Within DFT-HSE06, Nb3MoAs6 (Cm) is found to have a theoretical band gap of 0.00 eV.
Within DFT-HSE06, Al3Ga3Sb4As2 (P3m1) is found to have a theoretical band gap of 0.43 eV.
Within LDA (VWN), hcp Rb is found to have a theoretical band gap of 0.00 eV. As measured, Rb (Im-3m) has a band gap of 0 eV (a metal, no gap).
Within r2SCAN+D3(BJ), LaH2Br (R-3m) ([11-20]–[0001] shear strain: +2.25%) is found to have a theoretical band gap of 2.67 eV.
WPtSe4 (C2/m) was studied in rev-vdW-DF2, where its theoretical band gap equals 0.00 eV.
Ga4AlP2As3 (Imm2) (-2.4% biaxial strain in the (010) plane) was studied in DFT-HSE06, where its theoretical band gap equals 1.65 eV.
Within HSE06@PBE, W4SeTe7 (Pm) (uniaxial strain ∥ [100]: +2.4%) is found to have a theoretical band gap of 1.06 eV.
MnIrO4 (P21) was studied in DFT (LDA), where its theoretical band gap equals 0.00 eV.
CaCo2Ga2 (I4/mmm) was studied in DFT-r2SCAN, where its theoretical band gap equals 0.00 eV.
Within DFT-HSE06, SnSeO5 (C2/c) (external pressure of 6 GPa) is found to have a theoretical band gap of 3.89 eV.
Within DFT-HSE06, Fr2ZnCdAs2 (P-6m2) is found to have a theoretical band gap of 0.16 eV.
Sn4Ge10SiC (P1) (under biaxial strain of -2.25% in the (001) plane) was studied in TM, where its theoretical band gap equals 0.00 eV.
Within CAM-B3LYP, C2HgN2O2 (Cmce) (external pressure of 1.5 GPa) is found to have a theoretical band gap of 8.00 eV. In experiments on C2HgN2O2 (Cmce) at ambient pressure, the optical gap is 4.4 eV (optical measurement).
Ag2HgPbS2Te2 (C2) (uniaxial strain ∥ [010]: -1%) was studied in DFT-PBEsol, where its theoretical band gap equals 0.00 eV.
HfSn3O8 (P2) was studied in DFT-r2SCAN, where its theoretical band gap equals 3.03 eV.
Within DFT-HSE06, Cs4TaSb3N8 (P-4) is found to have a theoretical band gap of 2.75 eV.
NaPbSb (P63mc) was studied in WC, where its theoretical band gap equals 0.00 eV.
Within sX-LDA, MgCdS2 (Pmc21) is found to have a theoretical band gap of 2.74 eV.
Within BEEF-vdW, NiAs-type BaO (P63/mmc) is found to have a theoretical band gap of 2.63 eV. As measured, BaO (phase not stated) has a band gap of 3.8 eV (123 to 303 K).
Au2CdSiSe4 (I-42m) was studied in PBE0, where its theoretical band gap equals 1.06 eV.
Sc2TiZnN (P4/mmm) was studied in N12-SX, where its theoretical band gap equals 0.00 eV.
Within DFT-HSE06, Na2AlGaS4 (C2) is found to have a theoretical band gap of 3.95 eV.
Within HSEsol, Ir4P4Se3S (R3) is found to have a theoretical band gap of 2.33 eV.
TaFeIrNi (Pmmm) was studied in vdW-DF-C09, where its theoretical band gap equals 0.00 eV.